* WMn in Pm-3m, cubic: DFT-PBE highest magnetic moment on any atom 0.88 μB, saturation magnetic polarisation Js 0.00 T, magnitude of the spin polarization at the Fermi level 0.0 %, magnetic energy difference ΔE = E_other − EFM (lowest-energy other order) -19.9 meV per magnetic atom
* TiCrBeB3 in Pbam, orthorhombic: DFT-r2SCAN (remark: the magnetic order is undecided) highest magnetic moment on any atom 1.52 μB, saturation magnetic polarisation Js 0.29 T, magnitude of the spin polarization at the Fermi level 38 %
* FeNbF6 in P-1: r2SCAN+U highest magnetic moment on any atom 3.45 μB, saturation magnetic polarisation Js 0.31 T, magnetic energy difference ΔE = E_other − EFM (lowest-energy other order) 5 meV per magnetic atom
* Mn2Ge in P-3m1, trigonal: DFT-PBE highest magnetic moment on any atom 2.61 μB, saturation magnetic polarisation Js 0.06 T, magnitude of the spin polarization at the Fermi level 64 %, magnetic energy difference ΔE = E_other − EFM (lowest-energy other order) -116 meV per magnetic atom
* Sr2CoFeO6 in P42/mnm: r2SCAN+U highest magnetic moment on any atom 3.33 μB, saturation magnetic polarisation Js 0.72 T, magnitude of the spin polarization at the Fermi level 42 %, magnetic energy difference ΔE = E_other − EFM (lowest-energy other order) 36 meV per magnetic atom [experiment: SrFe0.5Co0.5O3 (alloy, Pm-3m): saturation moment per atom 0.6 μB]
* K4CoO2F3 in P4/nmm, tetragonal: DFT-r2SCAN highest magnetic moment on any atom 2.58 μB, saturation magnetic polarisation Js 0.00 T, magnetic energy difference ΔE = E_other − EFM (lowest-energy other order) -168 meV per magnetic atom
* Li4OsO5 in P-1: DFT-r2SCAN highest magnetic moment on any atom 0.78 μB, saturation magnetic polarisation Js 0.00 T, magnetic energy difference ΔE = E_other − EFM (lowest-energy other order) -5 meV per magnetic atom
* BiUO4 in R-3m, rhombohedral: r2SCAN+U highest magnetic moment on any atom 0.90 μB, saturation magnetic polarisation Js 0.14 T, magnetic energy difference ΔE = E_other − EFM (lowest-energy other order) 1 meV per magnetic atom